YCaO2Cl (No. 12) was studied in r²SCAN+D3(BJ)-ATM (remark: doubtful), where its hole effective mass (harmonic mean over directions) equals 1.795 m_0.
Au substituting for Al in Cu3Al (Pmmn) (1 in 8) was studied in HSE06 hybrid DFT, where its energy of substitution equals 0.7 eV.
BiSb7O4S8 (No. 107) was studied in HSE06+D3(BJ), where its E_onset (α = 10 μm⁻¹) equals 1.034 eV, its 589 nm reflectivity equals 53.10 %, its refractive index at 589 nm equals 4.187, its optical extinction coefficient at a wavelength of 589 nm equals 2.968, its refractive index at 193 nm equals 1.535 and its optical extinction coefficient at a wavelength of 193 nm equals 2.534.
As measured, In0.5Al0.5P (zincblende random alloy, F-43m) has a smallest direct gap of 2.6 eV (film, low-temperature optical absorption). The (110) surface of InAlP2 (I-42d) (8.0 Å film) was studied in HSE06 hybrid DFT, where its calculated minimum vertical band gap equals 2.494 eV.
Hf3TiZr4O4 (P3m1) was studied in DFT (PBEsol), where its elastic constant C33 equals 311.7 GPa, its elastic constant C44 equals 100.9 GPa, its highest zone-center phonon frequency of the computed cell equals 424.9 cm-1, its energy of mixing ΔE_mix (reference states: HfZrO and TiZrO, both in space group P3m1) equals 6.252 meV/atom, its VRH Poisson's ratio equals 0.271 and its vL (polycrystal) equals 5.770 km/s.
Within optB86b-vdW, the point defect Zn_{Nb} (site 3 of 3) in Nb5Si3 (No. 69) (1 in 20) (remark: doubtful: it includes the strain energy of another functional's geometry) is found to have an energy of substitution of 2.0 eV.
A two-dimensional (2D) nanosheet of Ge2Bi2Se5 (No. 164) (1 layer) was studied in DFT-LDA, where its IP equals 5.7 eV.
Within HSE06 hybrid DFT, ZnAgGd2 (No. 123) is found to have a total magnetic moment per atom of 3.8 μ_B/atom.
CoNiCu3 (I4mm) was studied in r2SCAN meta-GGA, where its cell volume per atom equals 11 Å^3/atom.
Within r2SCAN meta-GGA, GaCdZnLiSe4 (No. 82) is found to have a cell volume per atom of 24 Å^3/atom.
Within DFT (PBEsol), the neutral point defect Cu_{Ag} in Cu4AgCa (No. 216) (24-atom cell) is found to have a near-Fermi-level density of states (DOS, window half-width ≈ 0.4 eV) of 0.418 states/eV per atom.
Within r2SCAN meta-GGA, the point defect O_{S} (3-fold site) in lacunar spinel AlV4S8 (No. 216) (12.5% O) (remark: doubtful: the cells may be in different spin or electronic states, so their differences needn't come from the stated change) is found to have an a of 9.654 angstrom, an average distance from the dopant site to its 3 nearest neighbors of 1.937 angstrom and a volume change per atom of 0.636 %.
Al3Co2Ir (No. 123) was studied in HSE03, where its near-Fermi-level density of states (DOS, window half-width ≈ 0.4 eV) equals 0.330 states/eV per atom, its DOS spin polarization near EF equals -12.78 % and its largest single-site spin moment (m_max) equals 1.015 μB.
The neutral point defect Vac_{Co} (site 2 of 3) in RuCo3La2Ge4 (No. 115) (30-atom cell) was studied in r2SCAN meta-GGA, where its near-Fermi-level density of states (DOS, window half-width ≈ 0.4 eV) equals 0.582 states/eV per atom, its DOS spin polarization near EF equals 6.97 % and its largest single-site spin moment (m_max) equals 0.935 μB.
The (110) surface plane of KO (No. 64) (9.6 Å film) was studied in DFT (PBEsol), where its IP equals 2.3 eV.
Within HSE06 hybrid DFT, the neutral point defect Vac_{Si} (site 4 of 5) in SnSi11 (No. 21) (24-atom cell, Sn-rich) (remark: doubtful: it includes the strain energy of another functional's geometry) is found to have a defect formation energy of 3.9 eV.
PdMgSr (No. 62) was studied in r2SCAN meta-GGA, where its heat of formation equals -0.5 eV/atom.
The point defect Te_{As} in BeK4As2 (No. 166) (1 in 8) was studied in r²SCAN+SOC (remark: doubtful: it includes the strain energy of another functional's geometry), where its energy of substitution equals 0.2 eV.
Within HSE06 hybrid DFT, the (100) surface plane of W2Nb5 (No. 139) (8.0 Å film) is found to have a workfunction of 3.7 eV.
Within DFT (PBEsol), a two-dimensional (2D) nanosheet of InS is found to have an IP of 6.4 eV.
Within rMS-RPBEl, the point defect N_{C} in Sn2Ge3C (No. 156) (1 in 4) (remark: doubtful: it includes the strain energy of another functional's geometry) is found to have an energy of substitution of -0.5 eV.
The point defect N_{C} in ZnMn2C (No. 166) (1 in 7) was studied in PET-OMat-S (machine-learned potential), where its energy of substitution equals -0.6 eV.
Within DFT (PBEsol), BeMgGe2P3Sb (No. 1) is found to have a vL (polycrystal) of 5.530 km/s, a transverse sound velocity vt of the polycrystalline aggregate of 3.091 km/s and a Debye characteristic temperature from elastic data of 369.5 K.
C7NH3Se (No. 1) was studied in rVV10 (remark: doubtful), where its hole effective mass (harmonic mean over directions) equals 0.585 m_0.
Within r²SCAN+rVV10, Cu3As2O8 (No. 2) (remark: not the ground state) is found to have a largest single-site spin moment (m_max) of 0.724 μB.
In experiments on Mn3Si (cubic, Fm-3m), the density is 6.6 g/cm³ (theoretical density). Within DFT (PBEsol), Mn3Si (Pmmn) (remark: doubtful) is found to have an a of 4.081 angstrom, a lattice parameter b of 5.031 angstrom, a lattice parameter c of 4.242 angstrom, a density of 7.354 g cm⁻³, a nearest-neighbor distance averaged over all atoms of 2.420 angstrom and a separation of the closest pair of atoms of 2.412 angstrom.
Within DFT (PBEsol), Hf5ScC6 (No. 12) is found to have a heat of formation of -0.9 eV/atom.
The point defect Pd_{Cu} in Cu2WTi3 (No. 123) (25% Pd) was studied in HSE06 hybrid DFT, where its near-Fermi-level density of states (DOS, window half-width ≈ 0.4 eV) equals 0.773 states/eV per atom.
Within HSE06 hybrid DFT, the (110) surface plane of Al4InRh5 (No. 123) (8.4 Å film) is found to have a calculated bandgap of 0.0 eV.
Within AM05, the point defect Bi_{Sb} (site 1 of 2) in Sn2Zn2AsSb3 (No. 5) (1 in 12) (remark: doubtful: it includes the strain energy of another functional's geometry) is found to have an energy of substitution of 0.3 eV.
The (010) surface plane of PtCs4O4 (No. 12) (9.9 Å film) was studied in DFT-LDA, where its calculated bandgap equals 0.0 eV.
The (100) surface plane of Ba4SbTe2Br (No. 139) (3.4 Å film) was studied in HSE06 hybrid DFT, where its IP equals 3.4 eV.